DFT results

Experiment gives VSe2 (P-3m1) a work function of 5 eV (film, 1 layer, 300 K, synchrotron photoemission). Within r²SCAN+rVV10, a free-standing 2D crystal of VSe2 (space group P-3m1) (3 layers thick) is found to have a vacuum work function of 5.2 eV.
PdPtSn8 (space group C222) was studied in DFT-r2SCAN (remark: doubtful), where its DOS near E_F (about ±0.4 eV) equals 0.390 states/eV per atom.
Within DFT-HSE06, a (0001)-oriented CrSi2 surface (space group P6422) (slab thickness = 12.6 Å) (remark: doubtful) is found to have an ionization energy of 4.2 eV.
a (100)-oriented ZrO2 surface (space group Pca21) (slab thickness = 5.3 Å) was studied in DFT-PBEsol, where its ionization energy equals 7.4 eV.
Within DFT-PBEsol, AsNbO4 (space group Pna21) is found to have an a-axis lattice constant of 5.434 Å, a b-axis lattice constant of 4.893 Å, a cell parameter along the c axis of 11.80 Å, a volumetric mass density of 4.908 g/cc, a mean nearest-neighbour distance of 1.851 Å and an average nearest-neighbor distance around As (CN = 3) of 1.865 Å.
When bulk Ag2Te (P21/c) is measured, the band gap is 0.06 eV (bulk). Within DFT-PBEsol, a (010)-oriented β-Ag2Te surface (space group P21/c) (slab thickness = 4.4 Å) is found to have a calculated band gap of 0.3 eV.
A free-standing 2D crystal of PbSnO2 (space group P4/nmm) (3 layers thick) was studied in HSE06@PBE (remark: doubtful), where its ionization energy equals 3.9 eV.
Within DFT-PBE, a free-standing 2D crystal of ordered Sb2Te2.5S0.5 is found to have an electron affinity of 4.2 eV.
Within DFT-PBEsol, a (100)-oriented Fe3NiP2 surface (space group Pmn21) (slab thickness = 5.3 Å) is found to have a net magnetic moment μ of 0.8 μ_B/atom.
A thin film exposing the (001) face of TiSi2 (approx. thickness 11 Å, V instead of the outermost Ti) was studied in DFT-PBE, where its DOS near E_F (about ±0.2 eV) equals 0.593 states/eV per atom.
a (001)-oriented rocksalt PbSe surface (slab thickness = 12.4 Å) was studied in PBE0@PBE, where its ionization energy equals 5.1 eV.
Within PBE+D3(BJ), TiSnS4 (space group C2/m) is found to have an a-axis lattice constant of 12.65 Å, a b-axis lattice constant of 3.523 Å, a cell parameter along the c axis of 6.244 Å, a volumetric mass density of 4.002 g/cc, a mean nearest-neighbour distance of 2.468 Å and a conventional unit cell angle β of 118.5 degrees.
Al3Zn (space group P63/mmc) was studied in DFT (LDA) (remark: doubtful: it includes the strain energy of another functional's geometry), where its alloy formation energy referenced to the P63/mmc phases of aluminum and zinc equals 46.42 meV per atom.
Within DFT-PBE, neutral Si on the Pb site (Si_Pb) in PbSiO3 (space group Pm-3m) (40-atom supercell, referenced to the pure elements) (remark: doubtful: it includes the strain energy of another functional's geometry) is found to have a ΔE_f of 1.2 eV.
Cl incorporated on the Se sublattice (Cl_Se) (site 1 of 4) in W2MoReSe8 (space group Pmm2) (site fraction 1/16) was studied in r²SCAN+D3(BJ), where its a-axis lattice constant equals 3.259 Å, its b-axis lattice constant equals 13.03 Å, its cell parameter along the c axis equals 5.710 Å, its average distance from the impurity site to the 3 nearest atoms equals 2.503 Å and its volume change per atom equals -1.235 %.
Within PBE+D3(BJ), a free-standing 2D crystal of β-Nb3Br8 (2 layers thick) is found to have an electron affinity of 4.3 eV.
Within DFT-r2SCAN, HfZr7C5N3 (space group Cm) is found to have an average nearest-neighbor distance around N (CN = 6) of 2.332 Å and an average nearest-neighbor distance around C (CN = 6) of 2.327 Å.
Within optB88-vdW, a (11-20)-oriented B2NP surface (space group R3m) (slab thickness = 8.7 Å) is found to have a calculated band gap of 0.5 eV.
SnC (space group R3m) was studied in DFT-PBEsol, where its a-axis lattice constant equals 3.558 Å and its cell parameter along the c axis equals 61.04 Å.
Measurements on K (bcc, Im-3m) find a mean surface energy of 0.149 J/m². Within DFT-PBEsol, the (110) surface of K (space group Im-3m) (11.2 Å film) (remark: doubtful: it includes the strain energy of another functional's geometry) is found to have a specific surface energy of 0.1 J m-2.
A thin film exposing the (001) face of PtCu2Al2 (~13 Å thick ({110} of the parent tetragonal lattice), outermost Cu replaced by Ag) was studied in DFT-PBE, where its DOS near E_F (about ±0.2 eV) equals 0.318 states/eV per atom.
C substituting for N in rock-salt HfN (space group Fm-3m) (1 in 16) was studied in DFT-PBEsol, where its substitution energy E_sub equals 1.4 eV.
Within DFT (LDA), AlInGa4As6 (space group Cm) is found to have a volume per atom of 23 Å^3/atom.
Within DFT-PBEsol, Co2Os (space group C2/c) (remark: doubtful) is found to have an alloy formation energy referenced to the P63/mmc phases of osmium and cobalt of 47.64 meV per atom.
Zn2In2Se3S (space group P4/mmm) was studied in DFT-PBEsol, where its polycrystalline shear wave velocity equals 2.323 km/s and its Debye temperature Θ_D from the average sound velocity equals 281.4 K.
Within DFT-PBE, CuAu-ordered Al0.5Ga0.5N is found to have a volumetric mass density of 4.625 g/cc, a mean nearest-neighbour distance of 1.923 Å, an average nearest-neighbor distance around Ga (CN = 4) of 1.969 Å and an average nearest-neighbor distance around Al (CN = 4) of 1.907 Å.
Within PBE+D3(BJ), As incorporated on the S sublattice (As_S) (next to 3 W) in WVS4 (space group P-6m2) (site fraction 1/16) is found to have an a-axis lattice constant of 3.159 Å, a cell parameter along the c axis of 11.70 Å, an average distance from the impurity site to the 3 nearest atoms of 2.550 Å and a volume change per atom of -0.381 %.
Within DFT-PBEsol, FeCoNi2 (space group Pmmm) is found to have a net magnetic moment μ of 0.7 μ_B/atom.
a (10-10)-oriented AlN surface (slab thickness = 10.8 Å) was studied in revTPSS (remark: doubtful: it includes the strain energy of another functional's geometry), where its specific surface energy equals 2.3 J m-2.
NiAl7 (space group P-6m2) was studied in EAM (force field) (remark: doubtful: it relaxed to a cell whose proportions differ from the given one's by over 8%), where its G_Hill equals 29.89 GPa, its Hill Young's modulus E_H equals 80.12 GPa, its elastic constant C11 equals 145.0 GPa, its elastic constant C12 equals 67.97 GPa, its elastic constant C13 equals 55.40 GPa and its elastic constant C33 equals 113.1 GPa.
Measurements on the (001) surface of MgO (Fm-3m) find a surface energy of 1.2 J/m² ((001) face, extrapolated to 0 K). a (001)-oriented MgO surface (slab thickness = 8.5 Å) was studied in rigid-ion Morse (force field), where its specific surface energy equals 1.1 J m-2.
RbNa2BO3 (space group Pmmn) was studied in DFT-r2SCAN, where its calculated widest DOS gap near the Fermi level E_F equals 3.883 eV and its calculated E_gap (HOMO-LUMO) equals 3.883 eV.